Q: What does DFT-r2SCAN give for Pd₂AuBi (Fm3̄m, No. 225)?
A: The V/N is 18.2 Å^3/atom.

Task: estimate the r²SCAN+rVV10 result for AgI2 (P21/c).
Answer: V/N 37.4 Å^3/atom

Task: estimate the DFT-r2SCAN result for PtRhO₄ (Cmmm, No. 65) (remark: the magnetic order is undecided).
Answer: site magnetic moment (max.) 0.32 μB, net magnetization 0.16 T, absolute value of the spin polarization at E_F 50 % and energy by which FM order is favored over the best competing order 0.1 meV per magnetic atom

Task: estimate the DFT-PBEsol result for SrCaHg₄ (P6/mmm, No. 191).
Answer: Allen–Dynes logarithmic average frequency 5.5 meV, defect-free London length λ_L 54 nm, intrinsic coherence length ξ_0 1242 nm and λ_ep⟨(ħω)²⟩ 34 meV²

Q: What does DFT-r2SCAN give for La₅LuF₁₈ (P1, No. 1)?
A: The V/N is 13.3 Å^3/atom.

Task: estimate the r²SCAN+rVV10 result for CsSb₂Br₅Cl₂ (Fmm2, No. 42).
Answer: enthalpy of formation -1.05 eV per atom

Q: What does r²SCAN+rVV10 give for PtAu₂Te₆ (P3̄1m, No. 162)?
A: The density is 9.80 g/cm³, the energy relative to competing phases is 7 meV per atom, the atomisation energy per atom is 3.38 eV per atom and the density of states at the Fermi level is 0.39 per eV per atom.

Q: What does a symmetry test for piezoelectricity give for geikielite (MgTiO3) (R-3)?
A: The highest thin-film figure of merit for energy harvesting (e31,f²/ε) is 0.0 GPa, the hydrostatic piezoelectric charge coefficient is 0.0 pC/N, the maximum shear-mode piezoelectric charge coefficient is 0.0 pC/N and the max. thickness-shear k² is 0.0 %.

Q: What does DFT-r2SCAN give for SrIn₂O₄ (Fd3̄m, No. 227)?
A: The compression modulus is 129 GPa.

Q: What does r²SCAN+rVV10 give for LiIn3 (Pm-3m)?
A: The photon-energy span of the hyperbolic band is 0.00 eV, the metric chroma (C*) is 2, the lightness L* is 95, the colour coordinate a* is -1, the CIELAB b* is 2 and the smallest principal value of ħω_p is 9.02 eV.

Q: What does DFT-HSE06 give for AcAs (Fm3̄m, No. 225)?
A: The calculated band gap E_g is 0.42 eV.

Task: estimate the DFT-r2SCAN result for Na5HfAs3 (P21/c).
Answer: enthalpy of formation -0.75 eV per atom

Q: What does DFT-r2SCAN give for La₂MgRu₃ (R3̄m, No. 166)?
A: The enthalpy of formation is -0.12 eV per atom.

Task: estimate the a switching path (energies and Berry phases in r²SCAN+rVV10) result for CdSnF₄ (Aem2, No. 39).
Answer: intrinsic ferroelectric switching field E_sw 14.7 MV/cm

Task: estimate the DFT-r2SCAN result for NbWB₂ (Amm2, No. 38).
Answer: density 11.44 g/cm³, energy relative to competing phases -11 meV per atom, atomisation energy per atom 7.33 eV per atom and density of states at the Fermi level 0.36 per eV per atom

Q: What does DFT-r2SCAN give for CsNaRhH₅ (Ama2, No. 40)?
A: The enthalpy of formation is -0.33 eV per atom.

Q: What does DFT-r2SCAN give for Th₂Sn (P6₃/mmc, No. 194)?
A: The enthalpy of formation is -0.45 eV per atom.

Q: What does DFT-r2SCAN give for Hf2AuBe2 (P4/mbm)?
A: The enthalpy of formation is -0.45 eV per atom.

Q: What does r²SCAN+rVV10 give for Ca₂Pb(TeO₃)₃ (P2₁/c, No. 14)?
A: The net magnetization is 0.00 μ_B/atom.

Q: What does DFT-r2SCAN give for K₃TaO₄ (P6̄2m, No. 189)?
A: The V/N is 18.2 Å^3/atom.

Q: What does DFT-r2SCAN give for Cs₄Pb₄Cl₃F₉ (P4mm, No. 99)?
A: The enthalpy of formation is -2.47 eV per atom.

Q: What does DFT-r2SCAN give for Li₃Sc(BO₃)₂ (C2, No. 5)?
A: The calculated band gap E_g is 5.44 eV.

Task: estimate the Boltzmann equation in PET-MAD, on a structure that the potential relaxed and DFT didn't result for BaPtO₂ (Cmcm, No. 63) (temperature: 300).
Answer: relative weight of the Wigner coherence term in κ_lat at room temperature (BTE with an ML interatomic potential) 4 %, relative contribution of four-phonon processes to the scattering of heat-carrying modes at room temperature, from the Boltzmann transport equation with a machine-learned potential 10 % and cutoff MFP giving half of the total lattice thermal conductivity at room temperature by the BTE with a machine-learned force field 12.4 nm

Task: estimate the r²SCAN+rVV10 result for Ti₂Au₃Cd₂ (I4/mmm, No. 139).
Answer: current spin polarization P (majority minus minority) 0.0 %, square root of the Fermi-surface average of v_F² 5.92 10⁵ m/s, smallest principal value of the plasma frequency tensor 3.20 eV, ρ_0λ 15.0 10⁻¹⁶ Ω m², resistivity–mean free path product along the most favorable axis 12.6 10⁻¹⁶ Ω m² and (ρλ)_max (worst axis) 24.1 10⁻¹⁶ Ω m²

Q: What does DFT-HSE06 give for Ba₂CaBr₆ (P6̄2m, No. 189)?
A: The calculated band gap E_g is 4.51 eV.

Q: What does rev-vdW-DF2 give for MgGa₂ (P6₃/mmc, No. 194)?
A: The density is 4.75 g/cm³, the energy relative to competing phases is 0 meV per atom and the density of states at the Fermi level is 0.29 per eV per atom.

Q: What does DFT-r2SCAN give for Pt6ZnGa8Ge3 (P-4m2)?
A: The density is 10.58 g/cm³, the energy relative to competing phases is 10 meV per atom, the atomisation energy per atom is 4.42 eV per atom and the density of states at the Fermi level is 0.40 per eV per atom.

Task: estimate the Boltzmann equation in PET-MAD, on a structure that the potential relaxed and DFT didn't result for Ca3HgO4 (P-3m1) (temperature: 300).
Answer: average phonon thermal conductivity at room temperature from Boltzmann transport with an ML potential 8.52 W/(m·K), lattice thermal conductivity along the most conductive direction at room temperature from the Boltzmann transport equation with a machine-learned potential 9.21 W/(m·K), lowest directional lattice thermal conductivity at room temperature from the Boltzmann transport equation with a machine-learning interatomic potential 7.13 W/(m·K), max-to-min anisotropy ratio of the phonon thermal conductivity at room temperature from BTE calculations with a machine-learned force field 1.29, mean phonon thermal conductivity κ_ph at room temperature for isotopically pure material (Boltzmann transport, machine-learned force field) 8.66 W/(m·K) and mean ratio of phonon linewidth to phonon frequency at room temperature from the Boltzmann equation with MLIP force constants 2.1 %

Task: estimate the DFT-r2SCAN result for Fe₂RuSi (F4̄3m, No. 216).
Answer: site magnetic moment (max.) 2.92 μB, net magnetization 1.27 T, absolute value of the spin polarization at E_F 44 % and energy by which FM order is favored over the best competing order 81 meV per magnetic atom
As measured, Fe2RuSi (Fm-3m) has a saturation moment per atom of 1.218 μB (saturation magnetization at 5 K).

Q: What does PBEsol with the coupling to phonons give for Nb6CO2 (P-31m)?
A: The γ is 20.82 mJ/(mol K²).

Q: What does DFT-r2SCAN give for Li₂PtH₂ (Immm, No. 71)?
A: The maximum zone-center phonon frequency without the nonanalytic correction is 2113 cm⁻¹, the lowest optical phonon frequency is 282 cm⁻¹ and the in-phase vibration frequency of H and its periodic replicas is 1205 cm⁻¹.

Task: estimate the DFT-HSE06 result for LuThO3Br (P4/nmm).
Answer: calculated band gap E_g 5.18 eV